Compound, Symmetry, Functional, Result, observed
wurtzite GaSb, P63mc, AM05, elastic constant C44 25.53 GPa; Voigt-Reuss-Hill Poisson ratio ν_VRH 0.240; empirical Vickers hardness estimate 4.702 GPa; longitudinal acoustic velocity (polycrystalline average) 4.094 km s⁻¹; polycrystalline transverse sound velocity 2.393 km s⁻¹; Debye temperature from elastic constants 256.5 K, "GaSb (F-43m): Poisson's ratio = 0.248 (isotropic average of measured elastic constants), longitudinal speed of sound = 4.26 km/s (298 K), transverse speed of sound = 2.52 km/s, Debye temperature = 265 K (bulk value); GaSb (zincblende, F-43m): Knoop hardness = 448 kgf/mm², or 4.39 GPa (300 K)"
Al-La compound AlLa, Pm-3m, r²SCAN, elastic constant C44 52.58 GPa; Voigt-Reuss-Hill Poisson ratio ν_VRH 0.244; longitudinal acoustic velocity (polycrystalline average) 4.342 km s⁻¹; polycrystalline transverse sound velocity 2.526 km s⁻¹; Debye temperature from elastic constants 275.8 K, -
Nb2WO6 (niobium tungsten oxide), P4_2/mnm, PET-OMat-S (machine-learned potential), elastic constant C44 21.30 GPa; Voigt-Reuss-Hill Poisson ratio ν_VRH 0.378, -
rock salt VN, -, r²SCAN, elastic constant C44 140.8 GPa; Voigt-Reuss-Hill Poisson ratio ν_VRH 0.278; longitudinal acoustic velocity (polycrystalline average) 9.563 km s⁻¹; polycrystalline transverse sound velocity 5.300 km s⁻¹; Debye temperature from elastic constants 856.2 K, "Debye temperature = 420 K (B1, calorimetric, computed per mole of metal atoms only, low-temperature specific heat); VN (Fm-3m): Poisson's ratio = 0.256 (film, VRH average of measured elastic constants); VN (cubic, Fm-3m): C44 = 138 GPa (epitaxial single-crystal film on MgO(001), 1.2 um thick, SAW velocity directional variation)"
Rb4GaVF12 (rubidium gallium vanadium fluoride), P-3m1, GGA-PBEsol, elastic constant C44 1.80 GPa, -
Ag-In compound Ag3In4, I4/mmm, MACE-MPA-0 (machine-learned potential), elastic constant C44 6.46 GPa; Voigt-Reuss-Hill Poisson ratio ν_VRH 0.434; longitudinal acoustic velocity (polycrystalline average) 2.461 km s⁻¹; polycrystalline transverse sound velocity 0.842 km s⁻¹; Debye temperature from elastic constants 100.5 K, -
LiLaSb2O7, I-4m2, PET-OMat-S (machine-learned potential), elastic constant C44 34.24 GPa; Voigt-Reuss-Hill Poisson ratio ν_VRH 0.228; longitudinal acoustic velocity (polycrystalline average) 4.986 km s⁻¹; polycrystalline transverse sound velocity 2.959 km s⁻¹; Debye temperature from elastic constants 403.3 K, -
Fe-Co-Ni compound Fe2Co3Ni3, P-4m2, MEAM (force field), elastic constant C44 100.1 GPa, -